{"compound": "Zr2N2O", "space_group": "C2/m", "method": "r2SCAN", "maximum zone-centre phonon frequency ω_max of the modelled cell [cm⁻¹]": 695.1}
{"compound": "InAuSn", "space_group": "F-43m, No. 216", "method": "PBEsol", "lowest optical phonon frequency at Γ (imaginary shown as negative) [cm⁻¹]": 114.1, "mean free path l_e of conduction electrons at 300 K [nm]": 11.51}
{"compound": "Mn3HgTe4", "space_group": "P1, No. 1", "system": "under uniaxial strain of -1.5% in the [010] direction", "method": "r2SCAN", "lattice constant a [Å]": 4.520, "lattice parameter b [Å]": 7.286, "length of lattice vector c [Å]": 7.828, "ρ [g/cm^3]": 5.641, "⟨d_NN⟩ [Å]": 2.735, "minimum first-shell coordination distance d_min of Hg [Å]": 2.832}
{"compound": "HfZrMn4", "space_group": "F-43m, No. 216", "system": "under uniaxial strain of +0.5% in the [110] direction", "method": "HSE06", "remark": "doubtful", "average volume per atom [A^3/atom]": 18.2}
{"compound": "Sr2CaPbTe4", "space_group": "P2/m, No. 10", "method": "LDA", "remark": "doubtful: it includes the strain energy of another functional's geometry", "enthalpy of formation [eV atom⁻¹]": -1.36}
{"compound": "Tl2MnCl5Br", "space_group": "I4mm, No. 107", "method": "HSE06", "remark": "without LO-TO splitting", "highest Γ-point phonon frequency [cm⁻¹]": 352}
{"compound": "Ti3Si4C7", "space_group": "R3m, No. 160", "method": "PBEsol", "lowest optical phonon frequency at Γ (imaginary shown as negative) [cm⁻¹]": 36.28}
{"compound": "Ca2Li3", "space_group": "P-3m1, No. 164", "method": "r2SCAN", "average DOS within approximately ±0.2 eV of the Fermi level [states/eV per atom]": 0.770, "ħω_p (directional average) [eV]": 5.170, "Drude ħω_p (ab-plane component) [eV]": 5.460, "unscreened plasma frequency along c [eV]": 4.533, "(ρλ)_avg over directions [10⁻¹⁶ Ω m²]": 12.43, "resistivity–mean free path product in the basal plane [10⁻¹⁶ Ω m²]": 11.56}
{"compound": "Ba3SrHf2Se6S2", "space_group": "C2, No. 5", "method": "r2SCAN", "mean electronic dielectric constant ε_∞": 4.803, "isotropically averaged refractive index n(λ → ∞)": 2.192}
{"compound": "HgSnN2", "space_group": "I-42d, No. 122", "method": "PBEsol+SOC", "compression modulus [GPa]": 128}
{"compound": "LiLa2CuO2S2", "space_group": "P-4m2, No. 115", "method": "PBEsol", "Debye temperature derived from elastic moduli [K]": 373.2}
{"compound": "Sr3Ti2SnO9", "space_group": "P-3m1", "system": "-1.2% uniaxial strain along [11-20]", "method": "r2SCAN", "lowest optical phonon frequency at Γ (imaginary shown as negative) [cm⁻¹]": 58.76, "mean electronic dielectric constant ε_∞": 4.827, "isotropically averaged refractive index n(λ → ∞)": 2.197}
{"compound": "BeZnIBr3", "space_group": "P1, No. 1", "method": "r²SCAN+D3(BJ)", "average volume per atom [A^3/atom]": 31.0}
{"compound": "K2AgSb", "space_group": "Cmcm", "system": "-0.75% uniaxial strain along [100]", "method": "LDA", "average volume per atom [A^3/atom]": 31.1, "experiment": "unstrained K2AgSb (C2221): volume = 33.97 Å³/atom (diffraction)"}
{"compound": "Ti2N2O", "space_group": "I4/mmm", "method": "r2SCAN", "remark": "doubtful", "electron effective mass m* [m₀]": 0.32}
{"compound": "TlNbO4", "space_group": "Pnc2, No. 30", "method": "r2SCAN", "calculated E_gap [eV]": 2.43}
{"compound": "Pd3Zn", "space_group": "Pm-3m, No. 221", "method": "r²SCAN+rVV10", "calculated E_gap [eV]": 0.00}
{"compound": "4H-silver", "space_group": "P63/mmc, No. 194", "system": "under uniaxial strain of -2.4% in the [11-20] direction", "method": "GFN1-xTB (tight binding)", "remark": "without LO-TO splitting", "highest Γ-point phonon frequency [cm⁻¹]": 162}
{"compound": "IrAgCu3", "space_group": "Cm, No. 8", "method": "HSE06", "remark": "without LO-TO splitting", "highest Γ-point phonon frequency [cm⁻¹]": 231}
{"compound": "LiAg3I4", "space_group": "I-42m, No. 121", "system": "(001) biaxial strain, ε_∥ = +3%, ε_⊥ = 0", "method": "r2SCAN", "⟨d_NN⟩ [Å]": 2.873, "minimum first-shell coordination distance d_min of I [Å]": 2.859, "longest I–neighbour distance in the first coordination sphere [Å]": 2.895}
{"compound": "NaAuTe", "space_group": "F-43m, No. 216", "method": "PBEsol", "compression modulus [GPa]": 46}
{"compound": "MgLa2SnO6", "space_group": "R-3", "method": "SevenNet-0 (machine-learned potential)", "enthalpy of formation [eV atom⁻¹]": -2.82}
{"compound": "TiGaAs", "space_group": "P4/nmm", "method": "PBEsol", "enthalpy of formation [eV atom⁻¹]": -0.56}
{"compound": "B4N2PAs", "space_group": "R3m", "system": "-1.5% uniaxial strain along [0001]", "method": "HSE06", "mean lateral strain ε_lat [%]": 0.223}